Formula & Symmetry & System & Functional & Remark & Computed bandgap energy [eV] & lab value \\
\hline
HfPd4In3 & I4/mmm, tetragonal & (100) surface, thickness t = 9.3 Å & DFT-PBEsol & - & 0.00 & - \\
MnCo4 & I4/m, tetragonal & (110) surface, thickness t = 7.7 Å & PBEsol+DMFT & - & 0.00 & - \\
TiTaWAl & P4mm & (110) surface, 11.5 Å film & WC & - & 0.00 & - \\
In2Al5GaTe4S4 & Cm, monoclinic & - & GW (G0W0 from r2SCAN) & doubtful & 0.72 & - \\
SrTiSn3 & P63/mmc & (11-20) surface, 13.8 Å film & DFT-PBEsol & - & 0.00 & - \\
YSi2 & - & (10-11)-oriented slab, roughly 8 Å in thickness, outermost Si sites occupied by Sn & hybrid DFT (HSE06) & - & 0.00 & - \\
CoO8Cl2 & R-3, rhombohedral & two-dimensional (2D) nanosheet, layer count 2 & PBEsol+DMFT & - & 4.49 & - \\
HfZr2STe5 & Cm, monoclinic & two-dimensional (2D) nanosheet, layer count 2 & HSE03 & - & 0.00 & - \\
V7W2Mo2 & C2/m & - & hybrid DFT (HSE06) & - & 0.00 & - \\
CsAgCl2 & P4/nmm, tetragonal & (100) surface, thickness t = 7.4 Å & hybrid DFT (HSE06) & - & 3.81 & CsAgCl2 (Cmcm): optical gap = 4.38 eV (powder, indirect, microcrystals grown with NaCl additive (Na/Ag = 0.5), Tauc plot) \\
Al2AsSb & R-3m & (010) surface, 9.5 Å film & DFT-PBEsol & - & 0.00 & - \\
CoPt3Ni3 & - & (010)-oriented slab, thickness t ≈ 7 Å (ordered-cell indices), Pd substitution at the outermost Pt sites & hybrid DFT (HSE06) & - & 0.00 & - \\
WPtNi & I4mm, tetragonal & - & DFT-PBEsol & - & 0.00 & - \\
NbW2Mo8 & C2/m, monoclinic & (001) surface, thickness t = 11.9 Å & hybrid DFT (HSE06) & - & 0.00 & - \\
MgPt5Ag2 & I4/mmm, tetragonal & (100) surface, thickness t = 3.9 Å & r2SCAN+SOC & doubtful: so small a gap may close between the k-points & 0.02 & - \\
Sr3V2O8 & R-3m & - & CAM-B3LYP & - & 8.55 & band gap = 3.75 eV (powder, UV-vis diffuse reflectance) \\
Hf3MnN & Cmcm, orthorhombic & (110) surface, thickness t = 12.4 Å & hybrid DFT (HSE06) & - & 0.00 & - \\
PbSnSTe & P21/m, monoclinic & (010) surface, thickness t = 6.5 Å & HSE12 & - & 1.02 & - \\
Ni3Fe & P63/mmc, hexagonal & (0001) surface, thickness t = 4.0 Å & DFT (r2SCAN) & - & 0.00 & - \\
KBiSSe & R3m & - & hybrid DFT (HSE06) & - & 1.91 & - \\
Sc2TlInSe4 & P2/m, monoclinic & - & DFT (r2SCAN) & - & 0.59 & - \\
Pt5NiCu6 & Immm, orthorhombic & (001) surface, thickness t = 11.4 Å & PBEsol+DMFT & - & 0.00 & - \\
Ru5PdGa6 & Immm, orthorhombic & - & HSE12s & - & 0.00 & - \\
VIr8 & - & (110) film, about 11 Å thick ({100} on the underlying cubic axes), with Cu for the outermost Ir & SOGGA & - & 0.00 & - \\
Cu2CdGeTe4 & Fmm2, orthorhombic & - & ωB97X & - & 4.59 & - \\
K2MoO2S2 & C2/c, monoclinic & (001) surface, thickness t = 12.3 Å & HSEsol+SOC & - & 3.25 & - \\
Ru3Rh3Co & R3m, rhombohedral & - & SOGGA & - & 0.00 & - \\
LaInOSe2 & P4/nmm & - & HSEsol & - & 1.81 & - \\
ZrCoC & P-62m, hexagonal & (10-10) surface, thickness t = 10.3 Å & HSE12s & - & 0.00 & - \\
VNbO4 & C2/m, monoclinic & (001) surface, thickness t = 12.5 Å & HISS & - & 3.63 & - \\
LiAgUF8 & I-4m2 & - & hybrid DFT (HSE06) & - & 2.60 & - \\
TaPtS2Se2 & Cm & sheet, 4 layers & HSE12s & - & 0.00 & - \\